formula, symmetry, functional, remark, formation energy from the elements [eV atom⁻¹], measured
rubidium niobium chloride (RbNbCl6), R-3m, r2SCAN+SOC, doubtful: it includes the strain energy of another functional's geometry, -1.74, -
cadmium niobate, C2/m, PBEsol, -, -2.15, -
Cs2NaScH6, Fm-3m, WC, -, -0.44, -
K2NiF4-type SRO214, -, r2SCAN, -, -2.33, -
alpha-TiCl3, R-3, LDA, doubtful: it includes the strain energy of another functional's geometry, -1.93, "formation enthalpy = -691 kJ/mol (α, BiI3 type)"
Co3Pt3Ni intermetallic, R3m, GAM, doubtful: it includes the strain energy of another functional's geometry, 0.04, -
Pb8Mg2TeS5Se4, Amm2, PET-OMat-S (machine-learned potential), -, -0.62, -
Mn2Zr2CGe2, I4/mmm, PBEsol, -, -0.66, -
radium oxide, Fm-3m, TPSS, doubtful: it includes the strain energy of another functional's geometry, -2.36, -
Ni3AgSn3, Cm, WC, doubtful: it includes the strain energy of another functional's geometry, -0.07, -
Y3ScTe8, C2, LDA, doubtful: it includes the strain energy of another functional's geometry, -1.19, -
La4BiAs2Te, P-1, r2SCAN, -, -1.72, -
barium strontium vanadium oxide (BaSr2V2O8), R3m, MS0, doubtful: it includes the strain energy of another functional's geometry, -3.04, -
Zr3NbPd2, P4/mmm, r2SCAN, -, -0.40, -
lithium gold sulfide (LiAuS2), C2/m, PBEsol, -, -0.52, -
Sn3GeSe4, Cmc21, rev-vdW-DF2, -, -0.41, -
Ta3W4Mo intermetallic, P4/mmm, optPBE-vdW, doubtful: it includes the strain energy of another functional's geometry, -0.10, -
Ti6CN2O3, C2/m, HSE06, doubtful: it includes the strain energy of another functional's geometry, -2.10, -
CsRb2CrF6, Fm-3m, PBEsol, -, -2.74, -
WPt3 intermetallic, P63/mmc, LAK, doubtful: it includes the strain energy of another functional's geometry, -0.17, -
SrCaPtAu intermetallic, F-43m, PET-OMAD-S (machine-learned potential), -, -0.70, -
LiZnPO4, I-4, r2SCAN, -, -2.37, -
BaNiCu2 intermetallic, R3m, PBEsol, -, -0.01, -
La3Co2Ni4 intermetallic, C2/m, r2SCAN, -, -0.10, -
scheelite calcium tungsten oxide, -, SOGGA, -, -2.62, "formation enthalpy = -1645 kJ/mol (298 K, Barin's thermochemical tables)"
La6Ga2BC, Cm, SevenNet-0 (machine-learned potential), -, -0.23, -
Hf3ZrTi4Al6 intermetallic, Imm2, PBEsol, -, -0.42, -
Sc4Ag2ZnGa, R-3m, HSE06, doubtful: it includes the strain energy of another functional's geometry, -0.42, -
HfIn2 intermetallic, I41/amd, SevenNet-l3i5 (machine-learned potential), -, -0.12, -
molybdenum digermanide, P6222, PBEsol, -, -0.22, -
ZrMnZn4 intermetallic, F-43m, LDA, -, -0.14, -
magnesium silver aluminum sulfide (Mg2AgAlS4), I-42m, vdW-DF3-opt2, doubtful: it includes the strain energy of another functional's geometry, -1.23, -